Computed values

## Cd2GeS4 [I-4]
RS-DDH results
computed electronic band gap: 3.03 eV

## Ni2AuIn [#123]
AM05 results
computed electronic band gap: 0.00 eV

## half-Heusler TiPtGe [#216], uniaxial [001] strain of +1%
DSH results
computed electronic band gap: 1.33 eV

## GdFe2 [#227]
HSEsol results
remark: not the ground state
computed electronic band gap: 0.00 eV

## wolframite InTaO4
DD-r2SCANH results
computed electronic band gap: 6.20 eV

## Ni2AuSi [#123]
SCAN results
computed electronic band gap: 0.00 eV

## BeAg2SnS4 [#121]
r2SCAN results
computed electronic band gap: 0.79 eV

## SrS3 [#113]
CAM-B3LYP results
computed electronic band gap: 5.66 eV

## TaTiCrRu [P4mm]
r2SCAN results
computed electronic band gap: 0.00 eV

## hexagonal close-packed Pt
r2SCAN+SOC results
computed electronic band gap: 0.00 eV
experiment: Pt (phase not stated): band gap 0 eV (a metal, no gap)

## Cu3Au-type Mn3Ge, +2% equibiaxial strain in (001), other strain components zero
HSEsol results
computed electronic band gap: 0.00 eV
experiment: unstrained Mn3Ge (phase not stated): band gap 0 eV (a metal, no gap)

## In3IrAu2 [#123]
LDA results
computed electronic band gap: 0.00 eV

## ZnCdS2 [I-42d]
PBEsol results
computed electronic band gap: 1.43 eV

## Ca4Au4As3P [Fmm2]
PBEsol results
computed electronic band gap: 0.00 eV

## InGa3P4 [Pm], at 1.5 GPa
HSE06 results
computed electronic band gap: 1.90 eV

## WMo2S2Se4 [#8], uniaxial [010] strain of -1.2%
HSE06+D3(BJ) results
computed electronic band gap: 1.49 eV

## PbCd2ZnSe4 [Pm], -1.2% biaxial strain in the (001) plane
r2SCAN results
computed electronic band gap: 1.19 eV

## ZrNbV4 [#216]
vdW-DF3-opt2 results
computed electronic band gap: 0.00 eV

## Ti4GaSn [#187], (11-20) in-plane biaxial strain of -4.5%
optB88-vdW results
computed electronic band gap: 0.00 eV

## MgHg2ZnTe4 [#156], shear strain of +3.38% between the [11-20] and [0001] directions
r2SCAN results
computed electronic band gap: 0.46 eV

## NaCd2GaSe2S2 [#42]
DD-r2SCANH results
computed electronic band gap: 2.96 eV

## ZnMoO4 [#88]
B1WC results
computed electronic band gap: 2.96 eV
experiment: ZnMoO4 (P2/c): band gap 3.17 eV (powder, diffuse reflectance)

## Sr2Ca4TeSe4S [#5]
DD-RSH-CAM+SOC results
computed electronic band gap: 3.20 eV

## Sc2ZrO [#194]
HSE06 results
computed electronic band gap: 0.00 eV

## wurtzite-stannite MgCu2SiS4
r2SCAN0 results
computed electronic band gap: 4.08 eV
experiment: band gap 3.2 eV (powder, UV/Vis/NIR diffuse reflectance)

## NbN [I41md], +2.4% biaxial strain in the (001) plane, other dimensions held
r2SCAN results
computed electronic band gap: 0.63 eV
experiment: unstrained NbN (phase not stated): band gap 0 eV (a metal, no gap)

## Sc2GaAlN4 [#123], P = 3 GPa
BEEF-vdW results
computed electronic band gap: 0.26 eV

## Mg2HgZnSe4 [#25]
RS-DDH results
computed electronic band gap: 2.22 eV

## Ta2CrIr [P4/mmm], at 8 GPa
r2SCAN results
computed electronic band gap: 0.00 eV

## cubic TiAl3, shear strain of +1.5% between the [110] and [001] directions
HSE06 results
computed electronic band gap: 0.00 eV
experiment: unstrained TiAl3 (phase not stated): band gap 0 eV (metallic, no gap)

## Y2SiAlC [P4/mmm], on the lattice of Y2GaAlC
HSE06 results
computed electronic band gap: 0.00 eV

## HgBe3S2Se2 [#35]
HSE06 results
computed electronic band gap: 2.72 eV